| Crystal | Symmetry | System | Method | Remark | Result | experiment |
|---|---|---|---|---|---|---|
| Ta$_2$Se | P4/nmm | substitutional B on the Se site (BSe), 1 of 8 replaced | r2SCAN+rVV10 | - | DOS near E$_F$ (about ±0.4 eV) 0.416 states/eV per atom | - |
| ScZrRuFe | F-43m | substitutional Hf on the Zr site (HfZr), 1 of 8 replaced | HSE06 | doubtful | DOS near E$_F$ (about ±0.4 eV) 0.418 states/eV per atom | - |
| Mg$_3$Zr$_4$ | P6$_3$/m | - | EAM (force field) | - | atomic volume 22.1 Å3/atom | - |
| GdPt$_2$Si$_2$ | P4/nmm | (100) facet, slab thickness = 4.2 Å | HSEsol | - | net magnetization 1.42 Bohr magnetons per atom | - |
| Rh4Pt5Zn | P4/mmm | (110) surface, 7.7 Å film | r2SCAN+SOC | - | DOS near E$_F$ (about ±0.2 eV) 1.427 states/eV per atom | - |
| ordered In$_{0.2}$Al$_{0.8}$N | I-4 | substitutional Ge on the N site (GeN) (next to 3 Al and 1 In), 1 of 20 replaced | HSE06 | - | calculated largest gap near E$_F$ 1.277 eV; calculated energy gap between occupied and unoccupied states 1.013 eV; net μ$_{spin}$ per cell 1 Bohr magnetons; maximum atom-resolved spin moment 0.236 Bohr magnetons | In0.2Al0.8N (alloy, P63mc): band gap = 4.44 eV (film, in the basal plane, 300 K, spectroscopic ellipsometry) |
| scheelite CaWO$_4$ | - | substitutional Sb on the W site (SbW), with 25% antimony | r2SCAN | - | length of lattice vector a 5.265 angstrom; lattice parameter c 11.22 angstrom; average bond length at the dopant site (4 nearest neighbors) 1.894 angstrom; relative variation of the volume per atom -0.258 % | - |
| ordered In$_{0.5}$Al$_{0.5}$As | Amm2 | - | N12 | - | DOS near E$_F$ (about ±0.4 eV) 0.338 states/eV per atom | - |
| In3Bi2SbS6 | Cm | - | rVV10 | - | enthalpy of formation -0.46 eV/atom | - |
| FeAl6 | Cmcm | Ni substituting for Al (site 3 of 3), 1 in 24 | PBEsol | - | DOS near E$_F$ (about ±0.4 eV) 0.328 states/eV per atom | - |
| La$_2$CuIn$_7$ | P4mm | - | vdW-DF-C09 | - | DOS near E$_F$ (about ±0.4 eV) 0.424 states/eV per atom | - |
| YScCSe | P6$_3$mc | (11-20) facet, slab thickness = 3.6 Å | r2SCAN | - | surface formation energy 1.02 J m⁻² | - |
| Li$_3$HTeO$_4$ | P2$_1$/m | neutral vacancy on the O sublattice (VO) (next to 1 H), 36-atom cell, chemical potentials of the pure elements | mBEEF | doubtful: it includes the strain energy of another functional's geometry | formation energy E$_f$ 4.24 eV | - |
| ordered Hf$_{0.4}$Zr$_{0.6}$Se$_{1.4}$Te$_{0.6}$ | Cm | two-dimensional (2D) nanosheet, 2-layer | LDA | - | vacuum work function 5.27 eV | - |
| Zr$_4$TiZn | P4/mmm | (101) facet, slab thickness = 6.0 Å | GAM | doubtful: it includes the strain energy of another functional's geometry | surface formation energy 2.13 J m⁻² | - |
| BeHgS4Zn2(11-20) surface | R3m | thickness t = 9.4 Å | vdW-DF2 | - | electron affinity χ 4.54 eV | - |
| CdMo11Ir4 | Immm | close pair | PET-OMat-S (machine-learned potential) | - | defect pairing energy (negative when pairing is favourable) -0.834 eV | - |
| LaVO$_3$ | Pnma | (100) facet, slab thickness = 11.0 Å | EV93 | not the ground state | vacuum work function 2.62 eV | - |
| K$_2$NaTiOF$_5$ | I4mm | (100) facet, slab thickness = 5.9 Å | SevenNet-l3i5 (machine-learned potential) | - | surface formation energy 0.38 J m⁻² | - |
| ferroelectric LiTaO3 | R3c | Si substituting for O, 1 in 24 | HSE06 | doubtful: a label or description may not fit the structure that was computed | average bond length at the dopant site (4 nearest neighbors) 2.247 angstrom | - |
| alpha-Sr2VO4 | I4/mmm | (100) surface, 5.7 Å film | PBEsol | - | DOS near E$_F$ (about ±0.2 eV) 0.382 states/eV per atom; near-E$_F$ spin polarization 67.52 %; maximum atom-resolved spin moment 1.184 Bohr magnetons | - |
| ordered Ga$_{0.5}$Al$_{0.5}$P$_{0.625}$As$_{0.375}$ | Pmm2 | neutral P self-interstitial (P$_\text{i}$), 32-atom cell, chemical potentials of the pure elements | rSCAN | doubtful: it includes the strain energy of another functional's geometry | formation energy E$_f$ 3.56 eV | - |
| Cr$_2$Al$_3$ | P4$_1$32 | - | rev-vdW-DF2 | - | DOS near E$_F$ (about ±0.4 eV) 0.794 states/eV per atom | - |
| HgZn$_2$S$_2$Se | R3m | (11-20) facet, slab thickness = 5.9 Å | LDA | - | E$_{vac}$ − E$_{VBM}$ 6.06 eV | - |
| ZrCoGe | Pnma | (001) facet, slab thickness = 7.1 Å | HSE06 | doubtful: it includes the strain energy of another functional's geometry | surface formation energy 2.64 J m⁻² | - |
| Y6ZnTe2 | P-62m | neutral Zn-on-Te antisite, 27-atom cell | optB88-vdW | - | DOS near E$_F$ (about ±0.4 eV) 1.326 states/eV per atom | - |
| Cu$_2$PdSiTe$_4$ | I-42m | neutral Cu antisite on the Si site (CuSi), 32-atom cell, chemical potentials of the pure elements | PET-OMat-S (machine-learned potential) | - | formation energy E$_f$ 0.36 eV | - |
| ordered In$_{0.5}$Al$_{0.5}$P$_{0.5}$Sb$_{0.5}$ | Cm | - | r2SCAN | - | largest normal-mode wavenumber at the simulation cell's Brillouin-zone center 363.6 1/cm | - |
| BaAu2In | R-3m | La substituting for Ba, 1 in 8 | SG4 | doubtful: it includes the strain energy of another functional's geometry | energy of substitution 0.11 eV | - |
| CaC$_{12}$ | P6/mmm | two-dimensional (2D) nanosheet, 2-layer | r2SCAN+D3(BJ) | - | vacuum work function 3.50 eV | - |
| Sr$_2$P | Fd-3m | (001) facet, slab thickness = 6.2 Å | r2SCAN+D3(BJ) | - | surface formation energy 0.51 J m⁻² | - |
| CsO8P2Ta | C2/m | substitutional fluorine impurity at the oxygen site (site 2 of 3), substituted fraction x = 1/24 | PBEsol | - | net μ$_{spin}$ per cell 0.998 Bohr magnetons; maximum atom-resolved spin moment 0.166 Bohr magnetons | - |